Calculated properties

Calculations on the (110) surface of rock-salt TiC (space group Fm-3m) (15.3 Å film) with LDA yield a density of states within about 0.2 eV of the Fermi level of 0.334 states/eV per atom. Calculations on the (11-20) surface of Al5AsSb4 (space group R3m) (8.6 Å film) with PBEsol yield a mean distance to the nearest neighbour of 2.597 Å, a distance between the film's outermost nuclei of 7.217 Å and a shortest distance between two atoms of 2.433 Å. With vdW-DF2, we obtain for C substituting for N (site 1 of 6) in In5AlN6 (space group P3m1) (1 in 18) (remark: doubtful: it includes the strain energy of another functional's geometry) a substitution energy of 2.85 eV. With optB88-vdW, we obtain for Ta3 W5 (space group Pmmm, #47) a density of states within about 0.4 eV of the Fermi level of 0.564 states/eV per atom. With r2SCAN, we obtain for a neutral vacancy on the silicon sublattice (V_Si) (site 2 of 2) in Ni1 Pd1 Si2 (space group Pmn2_1, #31) (32-atom supercell, referenced to the pure elements) a formation energy of 0.78 eV. With SevenNet-0+D3(BJ) (machine-learned potential), we obtain for Al1 Ga1 O6 Sc2 (space group R3, #146) an elastic constant C44 of 81.95 GPa, a highest zone-centre vibration of the computed cell of 673.7 cm⁻¹, an energy of mixing from Ga3AlO6 and Sc3AlO6 in the R3 structure of 5.416 meV/atom, a Poisson's ratio (Hill average) of 0.307, a longitudinal speed of sound in a polycrystal of 8.069 km/s and a transverse speed of sound in a polycrystal of 4.257 km/s. With SevenNet-0 (machine-learned potential), we obtain for Ni1 Pt3 Si4 (space group P2_1/m, #11) (remark: without LO-TO splitting) a highest zone-center phonon frequency of 366 cm⁻¹. Calculations on Ca1 O3 Ru1 (100) (space group Pnma, #62) (film 11.1 angstroms in thickness) with HSE06 yield a largest spin moment on one atom of 1.091 μB. When the (10-10) surface of GaN (P63mc) is measured, the electron affinity is 4.06 eV ((10-10) face, scanning tunnelling spectroscopy in vacuum). With PBE0@PBE, we obtain for wurtzite GaN (10-10) (film 11.2 angstroms in thickness) an electron affinity of 3.59 eV. Calculations on Al1 Ga1 In1 O6 Sc1 (space group R3, #146) with MACE-MPA-0 (machine-learned potential) yield a volume of 10.9 Å³ per atom. With PBE, we obtain for Sc4FeCo3Rh4 (space group P2/m) a formation energy of -0.54 eV per atom. With optB88-vdW, we obtain for As2 Pd1 (space group Pa-3, #205) a density of states within about 0.4 eV of the Fermi level of 0.299 states/eV per atom. With LAK, we obtain for fluorine at the oxygen position (F_O) (next to 1 Nb and 2 V) in Nb1 O4 V1 (space group Imm2, #44) (F doping level: 25%) (remark: doubtful: the average over energy may be far from the value at the Fermi level itself, and can even change the other way) a density of states within about 0.4 eV of the Fermi level of 0.094 states/eV per atom and a spin polarisation near the Fermi level of 52.80 %. Calculations on K2 Na1 S4 Sb1 (space group I-42m, #121) with SevenNet-l3i5 (machine-learned potential) yield a volume of 28.2 Å³ per atom. With LDA, we obtain for a sheet of Mn1 Ni1 Te2 (space group R3m, #160) (1-layer) a net magnetic moment of 0.88 μB per atom. Calculations on a neutral V-on-W antisite (site 1 of 2) in W2MoVS8 (space group Pmm2) (24-atom cell, from the pure elements) with PET-OMat-S (machine-learned potential) (remark: doubtful: it includes the strain energy of another functional's geometry) yield a formation energy of -0.36 eV. Calculations on a neutral chromium antisite on the nickel site (Cr_Ni) in Cr2 Ni1 O4 (space group Fd-3m, #227) (calculated in a cell of 28 atoms) with r2SCAN (remark: doubtful: the cells may differ in a second way, such as a distortion that only some of them made, so their differences needn't come from the stated change) yield a density of states within about 0.4 eV of the Fermi level of 0.312 states/eV per atom. With r2SCAN, we obtain for ruthenium at the tantalum position (Ru_Ta) (6-fold site) in Mg1 O8 Ta2 Ti1 (space group P2, #3) (1 of 4 replaced) (remark: doubtful: it includes the strain energy of another functional's geometry) a substitution energy of 7.54 eV. Calculations on Nb (111) (space group Im-3m, #229) (film 10.5 angstroms in thickness) with PBE yield a density of states within about 0.2 eV of the Fermi level of 1.299 states/eV per atom. Calculations on a (001) film of Ca1 Si1 (t ≈ 10 Å, outermost Ca atoms replaced with Y) with PBE (remark: doubtful) yield a work function of 2.90 eV. With PBE+rVV10L, we obtain for a sheet of ordered TiS1.5Se0.5 (space group Cm, #8) (number of layers: 3) (remark: doubtful) an electron affinity of 5.88 eV. With revPBE+D3, we obtain for La2 S3 (010) (space group Pnma, #62) (film 6.1 angstroms in thickness) (remark: doubtful: it includes the strain energy of another functional's geometry) a surface energy of 1.07 J/m². With PBEsol, we obtain for MoAl12 (space group Im-3) a volume of 16.5 Å³ per atom. With PBEsol, we obtain for tantalum at the zirconium position (Ta_Zr) in Hf1 N3 Zr2 (space group P-3m1, #164) (1 of 8 replaced) a substitution energy of 1.76 eV. With r2SCAN+rVV10, we obtain for In1 Ni1 Pd1 Sb1 (100) (space group Pmn2_1, #31) (film 7.3 angstroms in thickness) (remark: doubtful: it includes the strain energy of another functional's geometry) a surface energy of 1.30 J/m². Calculations on a (001) film of Cu (about 11 Å thick) with LDA (remark: doubtful) yield a density of states within about 0.2 eV of the Fermi level of 0.292 states/eV per atom. Calculations on N1 Ti1 W1 (11-20) (space group P3m1, #156) (film 6.0 angstroms in thickness) with PBE yield a work function of 3.56 eV. Calculations on In2ClI (space group C2/m) with PBE (remark: doubtful) yield a hole mass (harmonic mean over directions) of 0.266 m_e. Calculations on a neutral native oxygen interstitial (O_i) in O1 Zr3 (space group P6_322, #182) (O-rich environment, 24 atoms per supercell) with MACE-MPA-0 (machine-learned potential) yield a formation energy of -5.14 eV. With PBE, we obtain for a neutral Al-on-Ni antisite in NiAl5 (space group Cmmm) (36-atom cell) a mean outward shift of the defect site's first shell of neighbours of 0.066 Å and a largest shift of a host atom of 0.077 Å. With rVV10, we obtain for bismuth at the selenium position (Bi_Se) (site 2 of 2) in ε-InSe (space group P-6m2, #187) (1 of 16 replaced) (remark: doubtful) a net spin moment of the cell of 0.001 μB and a largest spin moment on one atom of 0.000 μB. With PBE, we obtain for carbon at the nitrogen position (C_N) in N2 Ti1 W1 (space group P-6m2, #187) (C doping level: 25%) a density of states within about 0.4 eV of the Fermi level of 0.406 states/eV per atom.